Calculated properties

* L10 PtZn (space group No. 123), +0.5% biaxial strain parallel to (001): DFT (PBE) near-Fermi-level density of states (DOS, window half-width ≈ 0.2 eV) 0.214 states/eV per atom, average Fermi velocity 11.15 10⁵ m/s, E_strained − E_unstrained 0.128 meV/atom, average in-plane stress (σxx + σyy)/2 (tensile > 0) 0.730 GPa
* blue gold (AuIn2), -1% biaxial strain parallel to (001): rSCAN near-Fermi-level density of states (DOS, window half-width ≈ 0.2 eV) 0.322 states/eV per atom, average Fermi velocity 12.14 10⁵ m/s
* CsLaNb2O7 (space group P4/mmm), -2% uniaxial strain along [100]: r2SCAN meta-GGA hole effective mass (harmonic mean over directions) 1.488 m_e
* vacancy-ordered double perovskite Cs2PbCl6, uniaxially strained by +1.5% along [111]: RPBE E_strained − E_unstrained 0.406 meV/atom, σ (uniaxial, tension positive) 0.235 GPa
* Nb2CN (space group No. 156): DFT (PBEsol) near-Fermi-level density of states (DOS, window half-width ≈ 0.2 eV) 0.686 states/eV per atom
* ZrWO5 (space group No. 107): DFT (PBEsol) (remark: doubtful) hole effective mass (harmonic mean over directions) 1.562 m_e
* C3Si (space group No. 115): r2SCAN meta-GGA enthalpy of formation 0.38 eV atom⁻¹
* Ag2Mg2CS (space group P4mm), on the lattice of Na2Mg2CS: HSE06@PBE calculated lowest direct bandgap 1.172 eV
* TaN (space group P63/mmc): AM05 atomic volume 10.6 Å³ per atom; vs measured: volume 9.89 Å³/atom (diffraction)
* fergusonite YNbO4 (space group C2/c), +2.25% uniaxial strain along [001], other dimensions held: DFT (PBEsol) calculated band-gap energy 3.57 eV; vs measured: unstrained YNbO4 (C2/c): band gap 4.4 eV (transmittance)
* Co6GeSi5 (space group Pmm2): DFT (PBE) net spin moment 0.18 μ_B/atom
* AlBN2 (space group No. 156), 4.5 GPa: PBE+D3(BJ) volume change -9.469 %